Simulation summary

According to DFT (PBE), Ba4Hf2ZrTiO12 in No. 107 (uniaxial strain ∥ [100]: -1%) has a volume per atom of 14.4 Å³/atom.

At the DFT (PBEsol) level, Al3InN4 in No. 186 (biaxial ε∥ = +3%, (0001) plane) shows a unit-cell edge length a of 6.610 Å, a unit-cell parameter c of 5.094 Å, a ρ of 4.338 g/cm^3, a mean nearest-neighbour (NN) spacing of 1.947 Å, a shortest center-to-vertex distance in the In coordination polyhedron of 2.147 Å and a distance from indium to the furthest atom in its first coordination sphere of 2.195 Å.

At the MACE-MPA-0 (machine-learned potential) level, MnCoSn2 in P6/mmm (remark: without LO-TO splitting) shows a highest-frequency Γ mode without LO–TO splitting of 249 cm-1.

According to rVV10, WRe3O12 in Pmm2 has a ρ of 7.706 g/cm^3, a mean nearest-neighbour (NN) spacing of 1.821 Å, a unit-cell edge length a of 3.777 Å, a lattice constant b of 3.797 Å, a unit-cell parameter c of 14.04 Å and a mean Re-site bond distance (CN = 5) of 1.889 Å.

At the HSE06@PBE level, Mg2SnGeO6 in No. 146 (uniaxial ε_[11-20] = +2%, ε⊥ = 0) shows a calculated smallest direct gap of 4.553 eV.

At the DFT-LDA level, MoReS2Se2 in No. 156 (remark: doubtful: it includes the strain energy of another functional's geometry) shows a ΔEf of -0.61 eV per atom.

At the mBJ level, Li2HfO3 (lithium hafnate) in No. 12 (biaxial ε∥ = +1%, (001) plane) shows a calculated smallest direct gap of 6.552 eV.

At the DFT (PBE) level, Cu2CdGeTe4 in No. 82 (biaxial ε∥ = -0.75%, (110) plane) shows a strain energy Es of 0.803 meV/atom and a mean in-plane stress σ∥ (positive = tensile) of -0.586 GPa.

At the HSE06@PBE level, In6WO12 in R-3 shows a calculated smallest direct gap of 3.668 eV.

At the DFT (PBE) level, an ultrathin sheet of Bi2Te3 (bismuth telluride) shows a ΔEf of -0.22 eV per atom.

At the MACE-MPA-0 (machine-learned potential) level, Ga2AlN3 in No. 119 shows a bulk modulus B0 of 161 GPa.

According to EAM (force field), L11 NiCu has a volume per atom of 11.3 Å³/atom.

At the PET-OMAD-S (machine-learned potential) level, Al2NP in No. 115 (+2.4% biaxial strain parallel to (110), zero out-of-plane strain) (remark: without LO-TO splitting) shows a highest-frequency Γ mode without LO–TO splitting of 497 cm-1.

According to revPBE, Cd2InP in No. 63 has a mean density of states in a window of roughly ±0.2 eV centred on EF of 0.240 states/eV per atom.

At the r2SCAN meta-GGA level, TiNb6N7 in No. 166 shows a mean density of states in a window of roughly ±0.4 eV centred on EF of 0.454 states/eV per atom.

According to PET-OMat-S (machine-learned potential), HfW2TiO8 in No. 47 (-2.4% biaxial strain parallel to (010), zero out-of-plane strain) (remark: doubtful: it relaxed to a cell whose proportions differ from the given one's by over 8%) has a strain energy Es of 27.18 meV/atom and a mean in-plane stress σ∥ (positive = tensile) of -15.99 GPa.

At the DFT (PBE) level, CrMoCN in No. 8 shows a volume per atom of 9.8 Å³/atom.

Measurements on VCo2Al (Fm-3m) find an ordered moment of 0.92 μB (for Co). At the BLYP level, VCo2Al in Fm-3m shows a mean density of states in a window of roughly ±0.2 eV centred on EF of 0.494 states/eV per atom, an average Fermi velocity of 2.364 10⁵ m/s, a spin polarisation near the Fermi level of 93.00 % and a largest local magnetic moment (spin contribution) of 0.904 μB.

At the DFT-LDA level, cubic silver oxide in No. 224 shows a c11 of 103.6 GPa, a c12 of 107.9 GPa and a c44 of -6.89 GPa.

At the r2SCAN meta-GGA level, a sheet of SnSeTe (on the lattice of MoSeTe) (remark: doubtful) shows a mean density of states in a window of roughly ±0.2 eV centred on EF of 0.429 states/eV per atom.

At the DFT (PBEsol) level, BaPbZr2O6 in No. 107 shows a ρ of 7.078 g/cm^3, a mean nearest-neighbour (NN) spacing of 2.184 Å, a unit-cell edge length a of 5.891 Å, a unit-cell parameter c of 8.423 Å and a mean Zr-site bond distance (CN = 5) of 2.077 Å.

At the vdW-DF-cx level, SnSiO4 in No. 65 shows a calculated smallest direct gap of 1.534 eV.

Experimentally, Te (trigonal, P3121) at ambient pressure has a highest zone-centre phonon of 140 cm⁻¹ (300 K, Raman scattering). According to PBE+rVV10L, trigonal Te in P3121 (at 3 GPa) (remark: without LO-TO splitting) has a highest-frequency Γ mode without LO–TO splitting of 127 cm-1.

At the DFT (PBEsol) level, RuWO5 in Amm2 shows a ΔEf of -1.62 eV per atom.

According to PET-OMat-S (machine-learned potential), HfCu2Al in No. 99 has a c44 of 72.11 GPa and a VRH Poisson's ratio of 0.334.

According to DFT (PBEsol), SnGeO4 in No. 65 (biaxial ε∥ = +2%, (001) plane) (remark: without LO-TO splitting) has a highest-frequency Γ mode without LO–TO splitting of 738 cm-1.

At the DFT (PBEsol) level, Fe7CoNi6 in P4/mmm (+2.4% uniaxial strain along [001]) shows a volume per atom of 10.8 Å³/atom.

At the DFT (PBE) level, TiSiC2 in No. 156 shows a ΔEf of -0.17 eV per atom.

According to DFT (PBEsol), KCo2Mg9 in No. 191 has a net spin moment of 0.02 μ_B/atom.

According to DFT (PBE), an ultrathin sheet of GaCl3 (gallium trichloride) (remark: doubtful) has an effective mass of electrons of 2.40 mₑ.

At the DFT (PBEsol) level, an ultrathin sheet of Pt2STe (uniaxial Δa/a0 = +0.5%, with a the shortest lattice vector) shows a mean nearest-neighbour (NN) spacing of 2.450 Å, a distance between the outermost atomic planes of 3.866 Å, a shortest center-to-vertex distance in the Te coordination polyhedron of 2.577 Å, a distance from tellurium to the furthest atom in its first coordination sphere of 2.578 Å and a resulting in-plane strain in the transverse direction of -0.304 %.

According to PET-MAD-S 1.6 (machine-learned potential), InGaAsP in No. 25 has a ΔEf of -0.40 eV per atom.